compound; space group; case; functional; remark; result; experimental value
3R-AgInO2; -; +4.5% biaxial strain in (0001), no Poisson relaxation; HSE06@PBE; -; calculated band gap 1.3 eV; AgInO2 (R-3m): optical gap 2.1 eV (from a Tauc plot, at an unstated temperature, by diffuse reflectance, on a powder)
HT-LiCoO2; -; +2.4% biaxial strain in (0001), no Poisson relaxation; PBEsol; -; "ΔE vs. the undeformed cell 12.31 meV per atom; mean biaxial stress (tension positive) 10.53 GPa"; -
zinc-blende GaP; F-43m; ε_biax = -0.75% in the (001) plane; PBE; -; calculated band gap 1.5 eV; unstrained GaP (F-43m): band gap 2.26 eV (approximate)
cubic perovskite CsGeBr3; -; -; HSE06@PBE; -; calculated minimum direct band gap 0.779 eV; -
fcc Cu; -; ε_biax = +1.5% in the (001) plane; PBEsol; -; "average DOS within approximately ±0.2 eV of the Fermi level 0.299 states/eV per atom; average electron speed at the Fermi level 10.84 10⁵ m/s; Drude ħω_p (rms average over x, y and z) 9.044 eV; unscreened plasma energy in the basal plane 9.053 eV; Drude ħω_p (c-axis component) 9.026 eV; product of resistivity and electron mean free path, averaged over directions 6.566 10⁻¹⁶ Ω m²"; unstrained Cu (Fm-3m): plasma energy 8.8 eV (Drude fit to optical data), plasma energy 8.7 eV (Drude fit with constant interband permittivity)
cubic SnAu5; F-43m; -; PBE; doubtful: it includes the strain energy of another functional's geometry; E_form 0.1 eV per atom; SnAu5 (ζ′, hcp, R32): formation enthalpy -34.8 kJ/mol, or -0.0601 eV/atom
face-centered cubic Ag; -; +1.5% biaxial strain in (001), no Poisson relaxation; LDA; -; "ab-plane ρ × λ 8.330 10⁻¹⁶ Ω m²; ρ_0 × λ (∥ c) 8.374 10⁻¹⁶ Ω m²; ΔE vs. the undeformed cell 5.689 meV per atom; mean biaxial stress (tension positive) 3.681 GPa"; -
rhombohedral MgSnN2; R-3m; -; rev-vdW-DF2; -; m_e* 0.16 mₑ; -